CuCa₂O₃ (100) in Immm (4.8 Å film) was studied in HSE06 (remark: doubtful: it includes the strain energy of another functional's geometry), where its surface formation energy equals 1.71 J m-2.
Within PET-MAD-S 1.6 (machine-learned potential), fcc Ir in Fm-3m is found to have an atomic volume of 14.3 Å^3/atom. When it is measured, the volume is 14.15 Å³/atom (diffraction).
InPd₂Sb in P2₁/c was studied in r2SCAN, where its atomic volume equals 19.5 Å^3/atom.
Within r2SCAN, Hf substituting for Ta in TiTaW in P3m1 (1 in 9) is found to have a substitution energy E_sub of 0.51 eV.
Zn₃Au₂Sc₂ (100) in C2/m (13.2 Å film) was studied in HSE06, where its average DOS within approximately ±0.2 eV of the Fermi level equals 0.418 states/eV per atom.
Within PBEsol, CuGePS in R3m is found to have an average DOS within approximately ±0.4 eV of the Fermi level of 0.128 states/eV per atom.
Fe₇Si in I4/mmm was studied in PBEsol, where its net spin moment equals 1.69 μB/atom.
Va_F⁰ (site 5 of 6) in a sheet of MnAs₂F₁₂ (45-atom cell) was studied in PBEsol (remark: doubtful), where its E_vac − E_CBM equals 7.31 eV.